{"formula": "monoclinic SnGeSi", "sg": "C2/m", "case": "+0.5% biaxial strain in the (001) plane", "xc": "PBEsol", "V/N [Å^3/atom]": 25.4}
{"formula": "hexagonal LiC6", "sg": "P6/mmm", "case": "+3% biaxial strain in the (0001) plane", "xc": "WC", "remark": "without LO-TO splitting", "top zone-centre optical mode [cm-1]": 1255, "measured": "unstrained LiC6 (P6/mmm): highest zone-centre phonon 1595 cm⁻¹ (Raman)"}
{"formula": "hexagonal Re3MoTe8", "sg": "P-6m2", "xc": "rev-vdW-DF2", "computed band-gap energy [eV]": 0.00}
{"formula": "Ga3PAs2", "sg": "Imm2", "case": "on the lattice of In3PAs2", "xc": "GFN1-xTB (tight binding)", "min. optical phonon freq. at Γ (imag. as negative) [cm-1]": 70.31}
{"formula": "SnSi3CGe3", "sg": "Cm", "xc": "PBEsol", "V/N [Å^3/atom]": 19.4}
{"formula": "monoclinic TiSi2O6", "sg": "C2", "case": "+2% biaxial strain in the (100) plane, other dimensions held", "xc": "PBEsol", "min. optical phonon freq. at Γ (imag. as negative) [cm-1]": 65.93, "mean clamped-ion dielectric constant": 2.824, "mean long-wavelength refractive index": 1.681}
{"formula": "trigonal YScAlN3", "sg": "P3m1", "xc": "r2SCAN", "computed band-gap energy [eV]": 0.76}
{"formula": "epsilon-Ag3Sn", "sg": "Pmmn", "xc": "PBEsol", "lattice constant a [Å]": 4.787, "b-axis length [Å]": 5.925, "c-axis length [Å]": 5.123, "D_calc [g cm⁻³]": 10.11, "average nearest-neighbour interatomic distance [Å]": 2.917, "smallest first-neighbour distance of silver [Å]": 2.909, "measured": "a = 4.78, b = 5.968, c = 5.184 Å (diffraction, on the paper's own axes), density 9.83 g/cm³ (aged filings)"}
{"formula": "tetragonal Li2VNbO6", "sg": "P4/m", "case": "on the lattice of Li2TaNbO6", "xc": "PBE", "remark": "doubtful", "harmonic mean of the directional hole effective masses [m₀]": 1.922}
{"formula": "monoclinic Sc4Ga3BN8", "sg": "Pm", "xc": "LDA", "computed Eg^dir [eV]": 2.300}
{"formula": "cubic YAlO3", "sg": "Pm-3m", "case": "on the lattice of LaAlO3", "xc": "PBE", "min. optical phonon freq. at Γ (imag. as negative) [cm-1]": -148.4}
{"formula": "orthorhombic Sn5ZrCr4O15", "sg": "Cmm2", "xc": "PBE+U", "maximum local spin moment [Bohr magnetons]": 2.880}